Computed values

InAlGa2O6 in R3, #146, neutral vacant Ga site (site 2 of 2), 40-atom host supercell, chemical potentials taken from the elemental phases | WC (remark: doubtful: it includes the strain energy of another functional's geometry) | energy of formation 9.43 eV
cobalt disilicide (CoSi2), (110)-oriented slab, ~11 Å thick | GGA-PBEsol | cell parameter a 3.766 angstrom | unit-cell parameter b 5.327 angstrom | mean nearest-neighbor separation 2.288 angstrom | thickness t measured between outermost atomic centres 9.408 angstrom
double perovskite ReCoSr2O6(100) surface, d_slab = 11.2 Å | GGA-PBE (remark: not the ground state; doubtful) | VBM depth below vacuum 4.04 eV
t-hafnium oxide, Hf-site Ta, 1 out of 8 | AM05 | M_tot per cell 1 μ_B | maximum local spin moment 0.676 μ_B
InAlO3 in R3c, #161 | WC | conduction-band effective mass 0.27 m_0
Fe2MgO3, (001)-oriented slab, ~13 Å thick, outermost Fe replaced by Ni | PBE+D2 (remark: doubtful) | N(E) within ~0.2 eV of EF 0.427 states/eV per atom | spin polarization ratio near the Fermi energy -4.84 % | maximum local spin moment 3.365 μ_B
Al12MoWTa2 in Pmmm, #47, neutral vacant Al site (site 2 of 6), supercell size: 32 atoms | LAK (remark: doubtful) | N(E) within ~0.4 eV of EF 0.211 states/eV per atom
rocksalt hafnium nitride(110) surface in Fm-3m, #225, d_slab = 4.8 Å | GGA-PBE | work function Φ 3.76 eV; vs observed: HfN (Fm-3m): work function 3.7 eV
zircon-type thorium silicate, neutral native O interstitial, 36-atom host supercell, chemical potentials taken from the elemental phases | r2SCAN+D4 | energy of formation 1.56 eV
NiCoGeSi(001) surface in P21/m, #11, d_slab = 5.8 Å | MACE-MPA-0 (machine-learned potential) | surface energy per unit area 1.38 J/m2
Ni2FeMn in P4mm, #99 | PET-OMat-S (machine-learned potential) | atomic volume 11.1 Å³/atom
niobium oxide arsenate (NbAsO5) in Pnma, #62 | GGA-PBE | crystal density 3.612 g/cc | mean nearest-neighbor separation 1.760 angstrom | cell parameter a 11.79 angstrom | unit-cell parameter b 5.567 angstrom | lattice parameter c 6.944 angstrom | average distance d_avg from Nb to the 6 nearest atoms 1.978 angstrom
β-lead(II) oxide in Pbcm, #57, Pb-site Ga, 1 out of 16 | r2SCAN+rVV10 | M_tot per cell 1 μ_B
tungsten trisulfide (WS3) in P4/ncc, #130, freestanding sheet, N = 3 layers | LDA | VBM depth below vacuum 6.02 eV
In5AlN6 in P31m | MACE-MPA-0+D3(BJ) (machine-learned potential) | E_f -0.29 eV atom⁻¹
InPS4 in I-4, #82, neutral In on the P site, supercell size: 30 atoms | HSE | calculated widest band gap in the vicinity of the Fermi level 2.635 eV | calculated energy gap between occupied and unoccupied states 0.169 eV; vs observed: undoped InPS4 (I-4): band gap 3.44 eV